Computed values

| Compound | Symmetry | System | measured | Method | Remark | Result |
|---|---|---|---|---|---|---|
| Zn₃Hg₂S₄Se | No. 8 | neutral S-site vacancy (V_S) (site 2 of 4), 30-atom cell | - | RPBE | - | calculated widest gap near the Fermi level 1.228 eV; calculated gap between filled and empty levels 1.228 eV |
| TiSi3C4 | P3m1 | (11-20) surface, 4.7 Å film | - | GGA-PBEsol | - | work function 4.79 eV |
| ordered WSe₀.₅Te₁.₅ | No. 12 | free-standing 2D crystal, 2 layers | - | GGA-PBEsol | - | hole mass (harmonic mean over directions) 0.409 m_e |
| BiSbTe₃ | - | Si dopant on a Bi site (Si_Bi) in a sheet, 12.5% Si | - | GGA-PBE | - | calculated widest gap near the Fermi level 0.433 eV; calculated gap between filled and empty levels 0.000 eV |
| VTa₂C₃ (0 0 1) surface | No. 71 | 4.7 Å film | - | PET-OMat-S (machine-learned potential) | - | surface energy 3.09 J/m2 |
| zinc-blende aluminum phosphide (1 1 0) surface | No. 216 | 5.8 Å film | - | GGA-PBEsol | - | mean distance to the nearest neighbour 2.342 Å; distance between the film's outermost nuclei 4.240 Å; shortest distance between two atoms 2.323 Å |
| Si₂CGe (11-20) surface | No. 160 | 8.4 Å film | - | GGA-PBEsol | - | mean distance to the nearest neighbour 2.018 Å; distance between the film's outermost nuclei 8.272 Å; shortest distance between two atoms 1.830 Å |
| ordered W₀.₅Mo₀.₅O₃ | No. 6 | free-standing 2D crystal, 2 layers | - | LDA | - | calculated band gap 0.60 eV |
| NbSiC₂ | No. 156 | P dopant on a C site (P_C) (next to 3 Si), 1 in 16 | - | GGA-PBE | - | density of states within about 0.4 eV of the Fermi level 0.295 states/eV per atom |
| ordered W₀.₅Mo₀.₅S₂ | No. 12 | - | - | PET-MAD-S 1.6+D3(BJ) (machine-learned potential) | - | volume 17.9 Å³/atom |
| sphalerite (zinc sulfide) | - | (1 1 0) surface plane, 9.5 Å film | electron affinity 3.8 eV ((110) face, photoemission ionisation energy minus band gap) | LDA | - | electron affinity 3.93 eV |
| TaTiGe₂Si₂ | No. 22 | - | - | GGA-PBEsol | - | volume 14.9 Å³/atom |
| Hf3Ge2SiN8 | C2/m | - | - | SevenNet-l3i5 (machine-learned potential) | doubtful: the cell and its end members may not have kept one structure | energy of mixing from Ge5SiN8 and Hf5SiN8 in the R-3m structure 115.2 meV/atom |
| β-copper(I) chloride | - | - | CuCl (F-43m): formation enthalpy -137 kJ/mol (298 K) | r²SCAN | doubtful: it includes the strain energy of another functional's geometry | formation energy -0.55 eV/atom |
| CdPbI₄ | No. 166 | In dopant on a Pb site (In_Pb), 1 in 4 | - | r2SCAN+rVV10 | doubtful | net spin moment of the cell 0.930 μB; largest spin moment on one atom 0.295 μB |
| iridium oxide (1 0 0) surface | No. 136 | 4.5 Å film | - | LDA | - | surface energy 2.61 J/m2 |
| ordered Hf₀.₅Zr₀.₅O₂ (0 1 0) surface | No. 59 | 5.4 Å film | - | MACE-MPA-0+D3(BJ) (machine-learned potential) | - | surface energy 1.92 J/m2 |
| ordered Hf₀.₂₅Ti₀.₇₅O₂ | No. 21 | Cl dopant on an O site (Cl_O) (site 2 of 3), 1 in 24 | - | LDA | doubtful | net spin moment of the cell 0.235 μB; largest spin moment on one atom 0.037 μB |
| Ca₂SrBaN₂Cl₂ | No. 160 | S dopant on a Cl site (S_Cl) (next to 3 Ca and 3 Sr), 1 in 8 | - | GGA-PBE | - | substitution energy 1.51 eV |
| ordered CdTe₀.₅S₀.₅ | No. 8 | - | - | MACE-MPA-0 (machine-learned potential) | - | volume 31.0 Å³/atom |
| monoclinic hafnium oxide | No. 14 | neutral Hf-site vacancy (V_Hf), 24-atom cell | - | GGA-PBEsol | - | mean outward shift of the defect site's first shell of neighbours 0.191 Å; largest shift of a host atom 0.437 Å |
| alpha-quartz germanium dioxide (0001) surface | No. 152 | 11.5 Å film | - | r²SCAN | - | ionization energy 8.78 eV |
| PbFCl | No. 59 | O dopant on a F site (O_F), under -2% of biaxial strain in the (100) plane, 1 in 8 | - | r2SCAN+rVV10 | - | net spin moment of the cell 1 μB; largest spin moment on one atom 0.432 μB |
| ordered W₀.₇₅Mo₀.₂₅ (0 1 0) surface | No. 65 | 8.9 Å film | - | LDA | - | work function 5.02 eV |
| W3GeSi5 | Fmm2 | - | - | r2SCAN+SOC | - | density of states within about 0.4 eV of the Fermi level 0.113 states/eV per atom |
| AlBN2 | P3m1 | (11-20) surface, 7.2 Å film | - | vdW-DF | - | ionization energy 5.06 eV |
| rutile-type silica | - | - | optical gap 8.75 eV (single crystal, 290 K, optical absorption threshold) | PBE0 | - | calculated band gap 8.23 eV |
| magnesium chloride | - | free-standing 2D crystal | - | HSE06 | - | calculated band gap 7.52 eV |
| rock-salt RbF | Fm-3m | - | band gap 10.3 eV (NaCl structure) | HSE06@PBE | - | calculated band gap 7.77 eV |
| NbTa₂C₃ (0 1 0) surface | No. 71 | 6.7 Å film | - | GGA-PBE | doubtful | density of states within about 0.2 eV of the Fermi level 0.354 states/eV per atom |
| CuSrSb | No. 194 | - | - | GGA-PBEsol | doubtful | density of states within about 0.4 eV of the Fermi level 0.096 states/eV per atom |
| ordered Si₁.₅Ge₁.₅N₄ | No. 166 | - | - | SevenNet-0 (machine-learned potential) | - | formation energy -0.42 eV/atom |